Computed values

crystal	symmetry	case	method	remark	result	experimental value
ordered Ta0.5Nb0.5P	P3m1, no. 156	-	vdW-DF-cx	doubtful	density of states within about 0.2 eV of the Fermi level 0.421 states/eV per atom	-
alpha-SnO	P4/nmm, no. 129	+1.5% biaxial strain parallel to (001)	PBEsol+D3(BJ)	-	density of states within about 0.2 eV of the Fermi level 0.058 states/eV per atom; energy relative to the unstrained cell 3.466 meV/atom; mean in-plane stress, positive in tension 2.511 GPa	-
As2 Cr1 Ni1 Se6	C2, no. 5	P = 4 GPa	rev-vdW-DF2	-	density of states within about 0.2 eV of the Fermi level 0.294 states/eV per atom; spin polarisation near the Fermi level -4.02 %; largest spin moment on one atom 2.278 μB	-
LaPb3 intermetallic	Pm-3m, no. 221	-	r2SCAN	-	formation energy -0.6 eV per atom	formation enthalpy = -49.18 kcal/mol, or -0.5332 eV/atom (AuCu3 type, 298 K, DTA)
C1 Ge1 Pb2	R3m, no. 160	strained +1.8% in shear between [0001] and [1-100]	PBEsol	-	density of states at the Fermi level 0.252 states/eV per atom; energy relative to the unstrained cell 0.562 meV/atom; shear stress 0.388 GPa	-
Ge1 Sb2 Se4	-	free-standing 2D crystal, uniaxial strain ε_yy = -2%, y in-plane and ⊥ shortest lattice vector	LDA	-	energy relative to the unstrained cell 2.475 meV/atom; uniaxial stress, positive in tension -2.085 N/m	-
As2 Nb1 P2 W1	Cm, no. 8	-3% axial strain in the [001] direction	PBEsol	-	density of states within about 0.2 eV of the Fermi level 0.448 states/eV per atom; energy relative to the unstrained cell 10.08 meV/atom; uniaxial stress, positive in tension -6.548 GPa	-
ordered ScI1.5Br1.5	R3, no. 146	-	SevenNet-0+D3(BJ) (machine-learned potential)	-	elastic constant C44 3.16 GPa; Poisson's ratio (Hill average) 0.261	-
Br1 Mn2 P1	P3m1, no. 156	-	PBEsol	doubtful	density of states within about 0.2 eV of the Fermi level 0.508 states/eV per atom; spin polarisation near the Fermi level -47.47 %	-
Cs2MoCdF6 (cesium molybdenum cadmium fluoride)	Fm-3m, no. 225	-	PBE	-	lowest optical phonon at the zone centre (negative if imaginary) -71.18 cm⁻¹	-
Cu2AlGaO4 (copper aluminum gallium oxide)	P-3m1, no. 164	-	TPSS	-	volume 11 Å³ per atom	-
HfNbC2 (hafnium niobium carbide)	P4/mmm, no. 123	-1.6% biaxial strain parallel to (100)	PBE	-	volume 12 Å³ per atom	-
willemite-II Si3N4	-	-	PET-OMAD-S+D3(BJ) (machine-learned potential)	-	volume 9 Å³ per atom	Si3N4 (P63/m): volume = 10.42 Å³/atom (diffraction)
C1 Ge3 Si3 Sn1	Cm, no. 8	+1.5% biaxial strain parallel to (100)	GFN1-xTB (tight binding)	-	energy relative to the unstrained cell 4.867 meV/atom; mean in-plane stress, positive in tension 2.490 GPa	-
LaScO3 (lanthanum scandium oxide)	P3m1, no. 156	-	PBEsol	-	electron effective mass 1.78 electron masses	-
ordered Sn0.5Si0.5O2	P2, no. 3	-0.8% biaxial strain parallel to (100)	PBEsol	-	longest distance from Si to its first shell of neighbours 1.661 Å; strain normal to the (100) plane 0.524 %	-